First-principles data

Calculations on Cs2PbGeBr6 [P21/m] with r2SCAN+rVV10 yield a shear modulus G of 5.6 GPa and a Young's modulus (Y) of 14.6 GPa. Calculations on AlO₄Sb [Pnc2, No. 30] with a calculation of effective masses (r2SCAN on HSE06's structure, without spin-orbit coupling) yield an average hole effective mass of 2.67 m_e, a conduction-band density of states effective mass of 0.34 m_e, a lightest principal electron mass of 0.32 m_e, an electron effective mass in the heaviest direction of 0.36 m_e, an energy separation to the next conduction band at the CBM of 3.44 eV and a hole density-of-states effective mass of 4.76 m_e. Calculations on Ca3HgGe [P4/nmm] with r2SCAN yield a magnetization M of 0.06 μB per atom. With phonons alone in PBEsol, at 300 K, we obtain for B₄TiV [P6/mmm, No. 191] an electron mean free path λ (300 K) of 13.1 nm. Calculations on CaO₃Ti [R3c, No. 161] with r2SCAN, static, by perturbation theory yield a powder average of the second-order non-linear coefficient d at zero frequency of 11.03 pm/V and a maximum co-polarised NLO coefficient d in the static limit of 18.92 pm/V. With GW (G₀W₀@r2SCAN), we obtain for KS₂Y [R-3m, No. 166] a calculated energy band gap of 4.13 eV. When KS2Y (R-3m) is measured, the band gap is 4.01 eV (doped, band edge in photoluminescence excitation). Calculations on TaO2I [Cmcm] (temperature: 300) with r2SCAN+rVV10 yield a κ_lat along the highest-conductivity axis (T = 300 K, r2SCAN+rVV10) of 20.4 W/(m·K), a minimum over directions of the lattice thermal conductivity κ_l at room temperature from r2SCAN Boltzmann transport of 1.32 W/(m·K), a ratio of the largest to the smallest principal lattice thermal conductivity at room temperature in r2SCAN with van der Waals interactions of 15.4, a directionally averaged lattice thermal conductivity κ_l at room temperature for a monoisotopic composition (Peierls–Boltzmann equation, r2SCAN) of 12.60 W/(m·K), an average frequency-normalised phonon broadening at room temperature from r2SCAN including dispersion interactions of 1.6 % and a relative coherence contribution to the lattice thermal conductivity at room temperature (BTE, r2SCAN) of 1 %. With HSE06, we obtain for BrCsFI [P4mm, No. 99] a calculated min. direct gap of 2.69 eV. Calculations on Cs₂F₄MoO₂ [Cm, No. 8] (temperature: 300) with Boltzmann equation in PET-MAD, on a structure that the potential relaxed and DFT didn't yield an isotropic average of the lattice thermal conductivity κ_l at room temperature from MLP-based BTE calculations of 0.71 W/(m·K), a lattice thermal conductivity along the most conductive direction at room temperature from the Boltzmann transport equation with a machine-learned potential of 0.83 W/(m·K), a MLIP-BTE phonon thermal conductivity at room temperature, minimised over all directions of 0.51 W/(m·K), a highest-to-lowest directional ratio of lattice thermal conductivity κ_l at room temperature obtained by solving the BTE with a machine learning potential (MLP) of 1.63, a MLIP-BTE average κ_lat at room temperature with no isotope scattering of 0.71 W/(m·K) and a mean relative phonon linewidth at room temperature (BTE, machine-learning potential) of 7.7 %. With GW (G₀W₀@r2SCAN), we obtain for Ga₄In₂O₉ [C2/m, No. 12] (start: r²SCAN) a calculated energy band gap of 4.21 eV. With r2SCAN, we obtain for the (001) surface plane of alpha-AlH₄Na an ionization potential of 6.78 eV. With r2SCAN, we obtain for ClH₂ISr₂ [P4mm, No. 99] a cell volume per atom of 23.4 Å3/atom.